Calculated properties

| Compound | Symmetry | System | Functional | Remark | Result | measured |
|---|---|---|---|---|---|---|
| Sr3Al2As4 | C2/c, #15 | under biaxial strain of +1.5% in the (100) plane | DFT-r2SCAN | - | length of lattice vector a 13.41 Å; b-axis lattice constant 10.63 Å; length of lattice vector c 6.955 Å; crystallographic density D_x 4.130 g/cm^3; mean nearest-neighbor separation 2.694 Å; minimum first-shell distance around As 2.479 Å | unstrained Sr3Al2As4 (monoclinic, C2/c): density 4.259 g/cm³ (200 K, from X-ray cell) |
| Zr3NbC2N2 | P-6m2, #187 | - | DFT-r2SCAN | - | length of lattice vector a 3.193 Å; length of lattice vector c 10.93 Å; crystallographic density D_x 7.200 g/cm^3; mean nearest-neighbor separation 2.278 Å | - |
| SrMnSn | P4/nmm, #129 | - | DFT-PBEsol | not the ground state | length of lattice vector a 4.644 Å; length of lattice vector c 7.375 Å; crystallographic density D_x 5.455 g/cm^3; mean nearest-neighbor separation 2.933 Å; average nearest-neighbor distance around Sn (CN = 4) 2.735 Å | a = 4.659, c = 7.743 Å (diffraction) |
| TiMo3S6Te2 | P3m1, #156 | - | r2SCAN+D3(BJ) | - | length of lattice vector a 3.295 Å; length of lattice vector c 25.44 Å; crystallographic density D_x 5.438 g/cm^3; mean nearest-neighbor separation 2.467 Å | - |